| crystal | space group | case | functional | remark | result | experiment |
|---|---|---|---|---|---|---|
| TiSi | Cmmm | - | PBE | - | formation enthalpy -0.53 eV atom⁻¹ | TiSi (Pnma): formation enthalpy -39.2 kcal/mol (298 K) |
| ScZn2Ge2 | I4/mmm | - | r²SCAN+rVV10 | - | mean density of states in a window of roughly ±0.2 eV centred on EF 0.307 states/eV per atom | - |
| tetragonal Hf3 O8 Zr1 | #111 | uniaxially strained by -1% along [001] | PET-MAD-S 1.6 (machine-learned potential) | - | cell volume per atom 11.1 Å³/atom | - |
| cubic BaTiO3 | Pm-3m | +1.5% uniaxial strain along [111] | LDA | - | calculated bandgap energy 1.69 eV | unstrained BaTiO3 (Pm-3m): band gap 3.41 eV (thermal gap from high-temperature equilibrium conductivity (above 600 C), conductivity minimum vs PO2) |
| orthorhombic barium diiodide | #62 | (001) biaxial strain, ε = +4.5% | r²SCAN | - | energy relative to the unstrained structure 15.53 meV/atom; avg. in-plane stress (+ = tension) 1.223 GPa | - |
| monoclinic K1 La1 O6 Ti1 Zr1 | #10 | at 4.5 gigapascals | PET-OMat-S (machine-learned potential) | - | cell volume per atom 12.9 Å³/atom | - |
| rhombohedral Fe1 O3 V1 | #148 | - | r²SCAN | - | largest local spin magnetic moment μ_spin 4.010 μ_B | - |
| cubic Cd2 Ge1 Li1 | #216 | - | r²SCAN | - | formation enthalpy -0.03 eV atom⁻¹ | - |
| rhombohedral Al3 Ga1 O6 | #146 | - | HSE06@PBE | - | calculated bandgap energy 6.67 eV | Al3 Ga1 O6 (alloy, R-3c): band gap 7.88 eV (film, XPS energy-loss onset) |
| CsCl-type ScAg | - | - | PBE | - | mean density of states in a window of roughly ±0.2 eV centred on EF 0.871 states/eV per atom; mean carrier speed at the Fermi energy 4.268 10⁵ m/s | - |
| rutile HfO2 | P42/mnm | - | PBE | - | calculated lowest direct band-gap energy E_dir 4.197 eV | HfO2 (phase not stated): smallest direct gap 5.9 eV |
| monoclinic Al2 As3 Ga2 P1 | #6 | - | PET-OMat-S (machine-learned potential) | without LO-TO splitting | highest Γ-point phonon frequency 402 cm⁻¹ | - |